Relaxed structures from a DFT study of Hf on Si's site in GeSi (F-43m)

They can include metastable forms and reference structures, such as a clean host or a free molecule. Learned potentials proposed many of the starting structures, and made any amorphous part.

A periodic cell (Ge27HfSi26), relaxed in r2SCAN with forces of up to 0.15 eV/Å left:
54
Lattice="-8.3202 0 8.3202 0 8.3202 8.3202 -8.3202 8.3202 0" pbc="T T T"
Ge -5.882 8.314 2.432
Ge -0.059 2.699 2.7
Ge -2.834 5.572 2.751
Si -4.189 4.16 4.13
Si -6.966 6.928 4.076
Si -9.74 9.7 4.14
Ge -2.803 2.768 5.516
Ge -5.569 5.571 5.484
Ge -8.346 8.287 5.5
Ge -0.051 5.613 5.613
Ge -5.537 11.052 5.554
Si -6.914 4.178 6.9
Si -9.715 6.918 6.923
Si -4.177 6.931 6.901
Si -12.498 9.7 6.899
Si -6.963 9.668 6.905
Si -9.722 12.447 6.919
Ge -5.617 2.697 8.262
Ge -8.333 5.514 8.305
Ge -2.71 5.611 8.269
Ge -11.136 8.287 8.292
Ge -5.553 8.303 8.308
Ge -2.732 11.038 8.324
Ge -8.333 11.058 8.306
Ge -5.559 13.806 8.272
Ge -16.382 8.417 8.577
Si -12.396 12.517 9.622
Si -9.74 4.18 9.723
Si -12.56 6.928 9.67
Si -6.955 6.916 9.682
Si -9.731 9.667 9.677
Si -4.158 9.684 9.701
Si -6.949 12.455 9.69
Si -9.649 15.278 9.677
Hf -14.095 10.928 10.865
Ge -5.544 5.566 11.099
Ge -8.329 8.302 11.087
Ge -11.083 11.047 11.107
Ge -5.564 11.06 11.075
Ge -8.367 13.807 11.08
Ge -11.094 16.593 11.071
Si -9.737 6.931 12.463
Si -12.49 9.492 12.469
Si -6.937 9.683 12.482
Si -9.701 12.421 12.504
Si -12.462 15.23 12.498
Si -15.345 12.52 12.562
Ge -8.313 11.039 13.906
Ge -11.089 13.814 13.87
Ge -13.888 16.592 13.867
Ge -11.007 8.323 13.953
Si -12.456 12.42 15.257
Si -15.283 15.277 15.312
Si -9.566 9.618 15.393

A periodic cell (Ge27HfSi26, charge -3, atomic moments summing to 0.4 μB), relaxed in r2SCAN with forces of up to 0.22 eV/Å left:
54
Lattice="-8.3202 0 8.3202 0 8.3202 8.3202 -8.3202 8.3202 0" pbc="T T T"
Ge -8.311 10.96 2.67
Si -4.182 4.171 4.136
Si -6.955 6.946 4.079
Si -9.733 9.712 4.141
Ge -2.795 2.768 5.521
Ge -5.578 5.57 5.502
Ge -8.355 8.274 5.513
Ge -5.585 10.999 5.584
Si -6.895 4.157 6.924
Si -9.735 6.895 6.908
Si -4.163 6.946 6.896
Si -12.492 9.722 6.917
Si -6.981 9.675 6.909
Si -9.714 12.473 6.906
Ge -8.339 5.509 8.302
Ge -2.704 5.62 8.292
Ge -11.124 8.278 8.291
Ge -5.572 8.3 8.298
Ge -13.97 10.978 8.337
Ge -2.733 11.048 8.32
Ge -8.344 11.062 8.291
Ge -5.531 13.811 8.278
Ge -16.304 8.48 8.659
Si -12.388 12.52 9.611
Si -9.711 4.152 9.745
Si -12.552 6.945 9.69
Si -6.968 6.922 9.679
Si -9.729 9.684 9.663
Si -4.163 9.68 9.697
Si -6.956 12.464 9.682
Si -9.629 15.308 9.695
Ge -14.262 8.318 10.693
Ge -5.582 5.547 11.045
Hf -13.99 10.97 10.973
Ge -11.13 5.566 11.062
Ge -8.344 8.306 11.073
Ge -11.059 11.006 11.057
Ge -5.562 11.073 11.073
Ge -8.362 13.81 11.102
Ge -11.105 16.589 11.092
Si -12.551 9.499 12.396
Si -9.742 6.948 12.478
Si -6.938 9.682 12.479
Si -9.723 12.395 12.481
Si -12.503 15.196 12.459
Si -15.374 12.486 12.571
Ge -11.114 13.797 13.844
Ge -8.332 5.625 13.924
Ge -11.062 8.38 13.901
Ge -8.318 11.046 13.91
Ge -13.863 16.597 13.865
Si -12.478 12.397 15.232
Si -15.261 15.31 15.335
Si -9.567 9.591 15.396

A periodic cell (Ge27HfSi26, charge -1, atomic moments summing to 0.4 μB), relaxed in r2SCAN with forces of up to 0.17 eV/Å left:
54
Lattice="-8.3202 0 8.3202 0 8.3202 8.3202 -8.3202 8.3202 0" pbc="T T T"
Ge -2.83 5.55 2.729
Ge -5.563 8.306 2.759
Ge -0.105 2.853 2.86
Si -4.164 4.146 4.131
Si -6.921 6.923 4.126
Si -9.722 9.675 4.15
Ge -5.558 5.532 5.494
Ge -8.318 8.278 5.518
Ge -2.767 8.269 5.519
Ge -11.099 11.043 5.508
Ge -5.528 11.046 5.521
Ge -8.3 13.815 5.517
Si -6.921 4.163 6.898
Si -9.694 6.895 6.921
Si -4.148 6.89 6.908
Si -12.451 9.67 6.887
Si -6.928 9.67 6.906
Si -9.701 12.437 6.902
Ge -5.381 2.884 8.18
Ge -8.385 16.449 8.204
Ge -8.308 5.495 8.315
Ge -11.092 8.275 8.299
Ge -5.536 8.276 8.292
Ge -8.313 11.05 8.296
Ge -2.756 11.046 8.313
Ge -11.063 13.833 8.305
Ge -5.538 13.832 8.293
Hf -15.341 9.823 9.549
Si -9.737 4.168 9.707
Si -12.513 6.943 9.691
Si -6.926 6.902 9.685
Si -9.698 9.667 9.685
Si -4.156 9.676 9.684
Si -12.423 12.484 9.696
Si -6.932 12.454 9.681
Si -9.717 15.203 9.687
Ge -8.313 8.272 11.079
Ge -11.082 11.044 11.083
Ge -5.544 11.058 11.069
Ge -13.859 13.826 11.068
Ge -8.312 13.829 11.081
Ge -11.09 16.6 11.068
Si -9.707 6.883 12.455
Si -12.464 9.645 12.464
Si -6.927 9.675 12.462
Si -9.689 12.436 12.471
Si -15.237 12.46 12.477
Si -12.468 15.22 12.46
Ge -13.863 16.597 13.844
Ge -8.302 11.04 13.867
Ge -11.083 13.819 13.852
Si -9.715 9.646 15.23
Si -12.467 12.438 15.243
Si -15.252 15.187 15.194

A periodic cell (Ge27HfSi26, charge -2, atomic moments summing to 0.8 μB), relaxed in r2SCAN with forces of up to 0.13 eV/Å left:
54
Lattice="-8.3202 0 8.3202 0 8.3202 8.3202 -8.3202 8.3202 0" pbc="T T T"
Ge -5.482 8.253 2.821
Ge -0.161 2.934 2.95
Si -6.916 6.932 4.148
Si -4.155 4.169 4.153
Si -9.743 9.7 4.19
Ge -5.553 5.561 5.515
Ge -8.308 8.304 5.534
Ge -8.309 2.763 5.556
Ge -2.761 8.312 5.553
Ge -11.119 11.066 5.566
Si -6.908 4.197 6.899
Si -9.702 6.935 6.932
Si -4.146 6.923 6.923
Si -12.494 9.706 6.939
Si -6.925 9.709 6.921
Si -9.704 12.479 6.93
Ge -5.502 2.846 8.242
Ge -11.065 2.753 8.321
Ge -8.303 5.537 8.317
Ge -11.1 8.309 8.32
Ge -5.531 8.309 8.31
Ge -8.312 11.083 8.317
Ge -11.076 13.861 8.332
Ge -8.342 16.565 8.274
Si -9.728 4.205 9.706
Si -12.474 6.934 9.717
Si -6.928 6.946 9.699
Si -9.709 9.711 9.701
Si -4.148 9.713 9.701
Si -12.467 12.497 9.675
Si -6.93 12.491 9.701
Si -9.706 15.244 9.677
Hf -15.321 9.82 9.784
Ge -5.542 5.539 11.076
Ge -11.112 5.559 11.075
Ge -8.317 8.316 11.091
Ge -11.104 11.086 11.083
Ge -5.544 11.087 11.088
Ge -8.322 13.864 11.091
Ge -11.082 16.621 11.076
Si -9.699 6.929 12.483
Si -12.453 9.682 12.484
Si -6.929 9.713 12.483
Si -15.244 12.53 12.51
Si -9.696 12.472 12.469
Si -12.473 15.253 12.469
Ge -13.855 11.078 13.848
Ge -11.084 13.85 13.858
Ge -16.616 13.874 13.894
Ge -13.866 16.624 13.864
Si -9.69 9.68 15.247
Si -12.464 12.469 15.251
Si -15.251 15.251 15.253
Ge -13.851 13.854 16.633

A periodic cell (Ge27HfSi26, charge -2), relaxed in HSE06 with forces of up to 0.11 eV/Å left:
54
Lattice="-8.3202 0 8.3202 0 8.3202 8.3202 -8.3202 8.3202 0" pbc="T T T"
Ge -5.925 8.301 2.394
Si -4.183 4.167 4.136
Si -6.946 6.941 4.077
Si -9.723 9.72 4.142
Ge -2.791 2.765 5.524
Ge -5.586 5.558 5.5
Ge -8.345 8.275 5.502
Ge -0.05 5.665 5.614
Ge -5.595 11.021 5.583
Si -6.907 4.149 6.92
Si -9.735 6.909 6.904
Si -4.185 6.961 6.874
Si -12.491 9.72 6.915
Si -6.989 9.68 6.91
Si -9.729 12.494 6.917
Ge -8.342 5.507 8.297
Ge -2.712 5.664 8.275
Ge -11.133 8.276 8.295
Ge -5.571 8.308 8.302
Ge -13.958 10.994 8.325
Ge -2.733 11.04 8.313
Ge -8.348 11.076 8.291
Ge -16.33 8.492 8.63
Si -12.345 12.507 9.586
Si -9.722 4.15 9.731
Si -12.559 6.943 9.693
Si -6.96 6.911 9.679
Si -9.726 9.68 9.652
Si -4.164 9.689 9.697
Si -6.957 12.476 9.683
Si -9.621 15.318 9.68
Hf -14.01 10.978 10.95
Ge -16.63 10.995 10.993
Ge -5.572 5.509 11.072
Ge -11.139 5.558 11.055
Ge -8.335 8.307 11.071
Ge -11.051 11.015 11.053
Ge -5.568 11.074 11.072
Ge -8.368 13.818 11.098
Ge -11.095 16.6 11.08
Si -12.571 9.511 12.389
Si -9.766 6.963 12.456
Si -6.942 9.69 12.478
Si -9.72 12.398 12.482
Si -12.491 15.215 12.472
Si -15.387 12.51 12.613
Ge -11.111 13.792 13.848
Ge -11.072 8.386 13.89
Ge -8.325 11.042 13.909
Ge -13.881 16.601 13.869
Si -12.478 12.397 15.238
Si -15.28 15.315 15.342
Si -9.579 9.585 15.381
Ge -13.859 13.817 16.593

A periodic cell (Ge27HfSi26, charge -2), relaxed in DD-RSH-CAM with forces of up to 0.10 eV/Å left:
54
Lattice="-8.3202 0 8.3202 0 8.3202 8.3202 -8.3202 8.3202 0" pbc="T T T"
Ge -5.944 8.314 2.374
Si -4.186 4.167 4.133
Si -6.945 6.947 4.071
Si -9.723 9.72 4.137
Ge -2.793 2.765 5.522
Ge -5.585 5.562 5.496
Ge -8.346 8.274 5.499
Ge -0.052 5.666 5.617
Ge -5.591 11.019 5.58
Si -6.904 4.153 6.919
Si -9.735 6.91 6.904
Si -4.185 6.962 6.875
Si -12.494 9.721 6.915
Si -6.988 9.679 6.908
Si -9.73 12.491 6.917
Ge -8.343 5.507 8.296
Ge -2.71 5.665 8.274
Ge -11.135 8.275 8.294
Ge -5.571 8.308 8.302
Ge -13.972 10.985 8.328
Ge -2.729 11.04 8.314
Ge -8.347 11.075 8.291
Ge -16.316 8.494 8.643
Si -12.345 12.505 9.584
Si -9.723 4.154 9.734
Si -12.565 6.949 9.694
Si -6.961 6.913 9.678
Si -9.728 9.679 9.652
Si -4.163 9.688 9.696
Si -6.957 12.478 9.682
Si -9.619 15.32 9.682
Ge -16.627 10.985 10.978
Hf -13.998 10.993 10.963
Ge -5.576 5.51 11.07
Ge -11.143 5.563 11.056
Ge -8.335 8.308 11.07
Ge -11.052 11.011 11.058
Ge -5.571 11.071 11.07
Ge -8.369 13.817 11.1
Ge -11.097 16.597 11.081
Si -12.57 9.492 12.39
Si -9.765 6.965 12.456
Si -6.943 9.689 12.48
Si -9.72 12.396 12.484
Si -12.493 15.21 12.47
Si -15.392 12.509 12.611
Ge -11.111 13.792 13.848
Ge -11.063 8.387 13.899
Ge -8.324 11.043 13.912
Ge -13.88 16.598 13.868
Si -12.476 12.394 15.237
Si -15.278 15.317 15.344
Si -9.568 9.585 15.392
Ge -13.856 13.816 16.593
